How well do first-principles methods describe Ho5Rh3 (P63/mcm)?

### Volume
| source | value | notes |
|---|---|---|
| r2SCAN | 22.51 Å³/atom | calculated |
| lab | 22.50 Å³/atom | diffraction |